Calculated properties

1. tetragonal beryllium telluride in P4_2/mnm, no. 136, iodine-for-tellurium substitution, 1 in 16: PBEsol+D3 (remark: doubtful: it includes the strain energy of another functional's geometry) energy of substitution 1.5 eV
2. monoclinic Ta11NbSe48I4 in P2, no. 3: HSE06 (remark: doubtful: it includes the strain energy of another functional's geometry) ΔH_mix relative to Nb3Se12I (P4/mnc) and Ta3Se12I (P4/mnc) -3.185 meV/atom
3. triclinic RbCdGeAs2 in P-1, no. 2: HSE06 formation energy -0.4 eV per atom
4. WMo2Cr in P4mm: LDA (remark: doubtful: it includes the strain energy of another functional's geometry) formation energy 0.1 eV per atom
5. rhombohedral In5Al3P7As in R3m, no. 160, neutral vacancy on the indium sublattice (site 2 of 5), 64-atom cell: r2SCAN (remark: doubtful: the moment doesn't fit the electron count, so bands are partly filled on this k-mesh) net spin magnetic moment per cell 1.176 Bohr magnetons, max. atomic spin moment ms 0.477 Bohr magnetons
6. BeZn3SeS3 in R3m: PBEsol CBM effective mass 0.23 m_0
7. monoclinic Hf2ZrC3 in C2/m, no. 12: r2SCAN lattice constant a 17.14 Å, b lattice parameter 3.298 Å, lattice constant c 5.713 Å
8. wolframite-type nickel molybdate, silicon-for-molybdenum substitution, 1 in 4: HSE06 (remark: not the ground state) calculated widest band gap in the vicinity of the Fermi level 1.106 eV, calculated HOMO-LUMO gap 0.772 eV, net spin magnetic moment per cell 6 Bohr magnetons, max. atomic spin moment ms 1.698 Bohr magnetons; vs measured: undoped NiMoO4 (P2/c): band gap 1.7 eV (polycrystal, 295 K, optical reflectance edge)